{"formula": "intermetallic TiIrRuAl6", "sg": "P4mm", "xc": "MS-PBEl", "calculated E_gap [eV]": 0.0}
{"formula": "In3Ga3Sb5As", "sg": "P3m1", "xc": "r²SCAN", "lowest Γ-point phonon frequency excluding acoustic modes (imaginary reported as negative) [cm-1]": 26.05, "κ_l,avg (300 K) [W m⁻¹ K⁻¹]": 12.07, "300 K lattice thermal conductivity (LTC) transverse to the c axis [W m⁻¹ K⁻¹]": 13.31, "direction-averaged lattice contribution to the thermal conductivity at 300 K with every element isotopically pure [W m⁻¹ K⁻¹]": 12.18}
{"formula": "La2Co4SiGe3", "sg": "Amm2", "xc": "PBEsol", "remark": "doubtful: it relaxed to a cell whose proportions differ from the given one's by over 8%", "calculated E_gap [eV]": 0.0}
{"formula": "In2Ge2S7", "sg": "Fd-3m", "xc": "MACE-MPA-0 (machine-learned potential)", "elastic stiffness constant C11 [GPa]": 97.12, "elastic stiffness constant C12 [GPa]": 44.05, "elastic stiffness constant C44 [GPa]": -2.29}
{"formula": "BaTl2S4 (barium thallium sulfide)", "sg": "Cccm", "xc": "r²SCAN+D3(BJ)", "remark": "doubtful: it includes the strain energy of another functional's geometry", "formation energy [eV per atom]": -1.0}
{"formula": "ordered Zr0.25Ti0.75S2", "sg": "R-3m", "case": "at 1.5 GPa", "xc": "HSE06", "volume per atom [Å³/atom]": 20}
{"formula": "ordered BCl0.5Br2.5", "sg": "Pm", "case": "at 8 GPa", "xc": "HSE06+D3", "calculated E_gap [eV]": 4.1}
{"formula": "MgAs2 (magnesium arsenide)", "sg": "I4122", "xc": "PBEsol", "hole effective mass (harmonic mean over directions) [m_e]": 0.242, "Voigt–Reuss–Hill shear modulus [GPa]": 16.22, "VRH Young's modulus [GPa]": 42.99, "elastic stiffness constant C11 [GPa]": 46.02, "elastic stiffness constant C12 [GPa]": 37.16}
{"formula": "MgSbO2F", "sg": "P21/m", "xc": "HSE06", "calculated E_g (direct) [eV]": 4.769}
{"formula": "HgMn4S2Te3", "sg": "R3m", "xc": "HISS", "remark": "not the ground state", "magnetization M [Bohr magnetons per atom]": 2.0}
{"formula": "cobalt phosphoselenide", "sg": "P213", "xc": "PBEsol", "highest zone-center phonon frequency of the computed cell [cm-1]": 391.9}
{"formula": "titanium arsenide", "sg": "P-6m2", "case": "-3% biaxial strain in the (0001) plane, other dimensions held", "xc": "LDA", "calculated E_gap [eV]": 0.0, "experiment": "unstrained TiAs (P63/mmc): band gap = 0 eV (metallic, no gap)"}
{"formula": "GdAgTe2", "sg": "P-421m", "xc": "MS0", "magnetization M [Bohr magnetons per atom]": 0.0}
{"formula": "Ti2MoZr6N3", "sg": "C2/m", "xc": "PET-OMat-S (machine-learned potential)", "compression modulus [GPa]": 133}
{"formula": "Ba2WO5 (barium tungsten oxide)", "sg": "Pnma", "case": "+3% uniaxial strain along [001], other dimensions held", "xc": "DSH", "calculated E_gap [eV]": 5.5, "experiment": "unstrained Ba2WO5 (Pnma): band gap = 3.9 eV (powder, UV-vis diffuse reflectance)"}
{"formula": "alpha-Bi2SeO5", "sg": "Aem2", "case": "+3% biaxial strain in the (001) plane", "xc": "r²SCAN+D3(BJ)", "distance from Se to its farthest first-shell neighbor [Å]": 1.725, "strain perpendicular to the (001) plane [%]": -1.521}